Calculated properties

* Cu4CoNiSn2 [Amm2], +1.2% uniaxial strain along [001]: SevenNet-l3i5 (machine-learned potential) mean atomic volume 13.8 Å³ per atom
* hexagonal GaTi₂ [P6₃/mmc, #194]: DFT-PBE mean atomic volume 16.3 Å³ per atom; vs experimental value: volume 16.15 Å³/atom (diffraction)
* rocksalt germanium carbide [Fm-3m, #225]: DFT-PBEsol mean atomic volume 10.3 Å³ per atom
* hexagonal Pt₆RhIr [P-6m2, #187]: DFT-PBEsol mean atomic volume 14.8 Å³ per atom
* hexagonal WS₂ (tungsten disulfide) [P6₃/mmc, #194], +1.2% biaxial strain in the (0001) plane: GFN1-xTB (tight binding) mean atomic volume 17.4 Å³ per atom; vs experimental value: unstrained WS2 (P63/mmc): volume 17.68 Å³/atom (diffraction)
* Ti5V3Si8 [Cmmm], +2% uniaxial strain along [001]: DFT-PBEsol mean atomic volume 13.6 Å³ per atom
* wurtzite magnesium telluride, +2% biaxial strain in the (0001) plane: DFT-r2SCAN mean atomic volume 34.6 Å³ per atom; vs experimental value: unstrained MgTe (P63mc): volume 33.00 Å³/atom (diffraction)
* hexagonal Nb₂SrBa₃O₉ [P6₃/mmc, #194], -0.75% biaxial strain in the (0001) plane: PET-OMat-S+D3(BJ) (machine-learned potential) mean atomic volume 16.7 Å³ per atom; vs experimental value: unstrained Nb2SrBa3O9 (P63/mmc): volume 16.33 Å³/atom (diffraction)